Simulation summary

Experiment gives O2Si (α-quartz, P3121) a band gap of 8.9 eV. At the HLE17 level, beta-cristobalite O₂Si (I-42d) shows a calculated max. energy gap near EF of 7.169 eV and a calculated energy of the lowest unoccupied state relative to the highest occupied state of 7.169 eV.
According to hybrid DFT (HSE06), pyrochlore Mn₂O₇Sc₂ has a calculated max. energy gap near EF of 2.950 eV, a calculated energy of the lowest unoccupied state relative to the highest occupied state of 2.950 eV and a largest local spin magnetic moment μ_spin of 2.786 μ_B.
At the hybrid DFT (HSE06) level, neutral Cuᵢ in Ag₂Br₆NaSb (R3) (supercell of 30 atoms) shows a calculated max. energy gap near EF of 1.519 eV, a calculated energy of the lowest unoccupied state relative to the highest occupied state of 1.519 eV, a M_tot per cell of 1 μ_B and a largest local spin magnetic moment μ_spin of 0.436 μ_B.
When Bi1.5In0.5Se3 (alloy, R-3m) is measured, the band gap is 0.6 eV (film, optical). According to r2SCAN+D3(BJ), Si_Bi (site 2 of 3) in Bi₃InSe₆ (Cm) (on 1 of 9 sublattice sites) has a calculated max. energy gap near EF of 0.485 eV and a calculated energy of the lowest unoccupied state relative to the highest occupied state of 0.485 eV.
According to DFT (LDA), CdMgO₆Zn₄ (P3) has a calculated max. energy gap near EF of 0.869 eV and a calculated energy of the lowest unoccupied state relative to the highest occupied state of 0.869 eV.
According to DFT (PBEsol), As substituting for O (site 1 of 4) in TaVO5 (Pnma) (1 in 20) (remark: doubtful) has a calculated max. energy gap near EF of 0.727 eV.
In experiments on undoped GeO2 (rutile, P42/mnm), the band gap is 4.68 eV (10 K, optical absorption). At the HISS level, Ag substituting for Ge in alpha-cristobalite GeO2 (P41212) (1 in 8) shows a calculated max. energy gap near EF of 2.430 eV, a calculated energy of the lowest unoccupied state relative to the highest occupied state of 1.058 eV, a M_tot per cell of 1 μ_B and a largest local spin magnetic moment μ_spin of 0.385 μ_B.
According to DSH, Ca₂F₂Te (I4/mmm) has a calculated max. energy gap near EF of 2.846 eV and a calculated energy of the lowest unoccupied state relative to the highest occupied state of 2.846 eV.
Experimentally, undoped Cu2ZnGeS4 (stannite, I-42m) has a band gap of 2.25 eV (300 K, direct). According to hybrid DFT (HSE06), Fe substituting for Ge in stannite Cu2ZnGeS4 (I-42m) (1 in 4) has a calculated max. energy gap near EF of 1.137 eV, a calculated energy of the lowest unoccupied state relative to the highest occupied state of 0.000 eV, a M_tot per cell of 4 μ_B and a largest local spin magnetic moment μ_spin of 3.804 μ_B.
According to hybrid DFT (HSE06), Y_Ba in K2NiF4-type Ba₂O₄Sn (on 1 of 10 sublattice sites) (remark: doubtful: a missing or small moment may come from starting with too little spin, or none) has a calculated max. energy gap near EF of 3.425 eV and a calculated energy of the lowest unoccupied state relative to the highest occupied state of 0.000 eV.
At the DD-PBE0 level, Sc2ZnO4 (Fd-3m) shows a calculated max. energy gap near EF of 5.470 eV and a calculated energy of the lowest unoccupied state relative to the highest occupied state of 5.470 eV.
At the RS-DDH level, Al₂As₃In (P3m1) shows a calculated max. energy gap near EF of 1.436 eV and a calculated energy of the lowest unoccupied state relative to the highest occupied state of 1.436 eV.
As measured, Ga3In2N5 (alloy, P63mc) has a band gap of 2.05 eV (film, optical transmission). According to hybrid DFT (HSE06), Ga₃In₂N₅ (Imm2) has a calculated max. energy gap near EF of 1.659 eV and a calculated energy of the lowest unoccupied state relative to the highest occupied state of 1.659 eV.
Experimentally, LaLuO3 (Pnma) has an optical gap of 5.6 eV (at an unstated temperature, on a single crystal). At the r2SCAN+D3(BJ)-ATM level, Hf_La in perovskite LaLuO₃ (on 1 of 8 sublattice sites) shows a calculated max. energy gap near EF of 4.059 eV and a calculated energy of the lowest unoccupied state relative to the highest occupied state of 0.245 eV.
At the TASK level, neutral Fᵢ in As₃Ga₂In₂P (Pm) (supercell of 32 atoms) shows a calculated max. energy gap near EF of 1.130 eV and a calculated energy of the lowest unoccupied state relative to the highest occupied state of 0.000 eV.
At the N12 level, Pb₈S₆SeTe (P2/m) shows a calculated max. energy gap near EF of 0.509 eV and a calculated energy of the lowest unoccupied state relative to the highest occupied state of 0.509 eV.